Computed values

Compound & Symmetry & Case & Theory & Remark & Result & expt. \\
\hline
zinc blende CdTe & F-43m & (110) biaxial strain, ε = -1% & TPSS & - & theoretical minimum direct energy gap 0.807 eV & unstrained CdTe (F-43m): band gap = 1.45 eV (298 K) \\
Sn3Ge2C & P3m1 & - & PBEsol+SOC & - & theoretical E_g 0.00 eV & - \\
rock-salt NaBr & Fm-3m & at 1.5 GPa & r2SCAN & - & V/N 24.6 Å³/atom & NaBr (Fm-3m) at ambient pressure: volume = 26.64 Å³/atom (diffraction) \\
γ-TiH & P42/mmc & (001) biaxial strain, ε = +3% & PET-OMAD-S (machine-learned potential) & - & V/N 9.9 Å³/atom & - \\
monoclinic InSe & - & +0.75% [010] uniaxial strain & PBE+D3(BJ) & - & theoretical minimum direct energy gap 0.960 eV & unstrained InSe (rhombohedral, R3m): smallest direct gap = 1.35 eV \\
ordered Sn0.5Ge0.5 & P3m1 & - & PBEsol & - & V/N 28.6 Å³/atom & - \\
HfSiO4 & F-43m & on the lattice of GeSiO4 & r2SCAN & doubtful & m_h* (harmonic average over directions) 1.894 m₀ & - \\
CoBr2 & - & sheet & PET-OMat-S (machine-learned potential) & not the ground state; doubtful & lowest zone-center optical phonon frequency (negative if imaginary) 90.37 cm^-1 & - \\